Calculated properties

Crystal, Symmetry, Functional, Remark, Result, experiment
hexagonal Rb₃Sb, -, r2SCAN+rVV10, -, formation energy per atom -0.51 eV/atom, -
TlSe-type InKS₂, -, r2SCAN+rVV10, -, crystal density 3.64 g/cc; decomposition energy (negative if stable) 9 meV per atom; atomisation energy per atom 3.58 eV/atom, -
CaCuSb2, P4/nmm, PBEsol, -, formation energy per atom -0.51 eV/atom, -
CdGeLi₂O₄, Pmn2₁, r²SCAN, -, magnetic moment per atom 0.00 μB per atom, -
HgK₂S₄Sn, I4̄2m, r²SCAN, -, magnetic moment per atom 0.00 μB per atom, -
Ge₈Rh₃Ru₃, I4̄, r²SCAN, -, formation energy per atom -0.38 eV/atom, -
Na₂S₄Sr₂Te, C2/m, r²SCAN, -, electronic dielectric constant 5.30; lowest optical phonon frequency ω_opt(Γ) 67 1/cm; maximum zone-center phonon frequency with LO-TO splitting 297 1/cm, -
Br₂Ge₃Se₂, P2₁, r²SCAN, -, magnetic moment per atom 0.00 μB per atom, -
Au₇Rb₃, Cmmm, r2SCAN+rVV10, -, cell volume per atom 26.9 Å3/atom, volume = 26.86 Å³/atom (diffraction)
Cl₆GaI₃, R3̄, rev-vdW-DF2, -, cell volume per atom 30.1 Å3/atom, -
OsSbTcTi, P4/nmm, r2SCAN+rVV10, -, formation energy per atom -0.36 eV/atom, -
CdMgO₆Ti₂, R3, r²SCAN, -, CBM effective mass 3.62 m_e, -
LiPb2InSe4, C2/m, r2SCAN+rVV10, -, cell volume per atom 25.3 Å3/atom, -
BaHoFe2O5, P4/mmm, PBEsol, 4f moments left out, largest local moment 3.04 μ_B; magnetization 0.00 T; absolute spin polarisation at the Fermi level 0.0 %; energy of the lowest non-ferromagnetic order relative to the ferromagnetic state -31 meV per magnetic atom, -
BaSrInNbO6, F-43m, r²SCAN, -, formation energy per atom -2.88 eV/atom, -
CuSe, Pmmn, r2SCAN+rVV10, -, magnetic moment per atom 0.00 μB per atom, -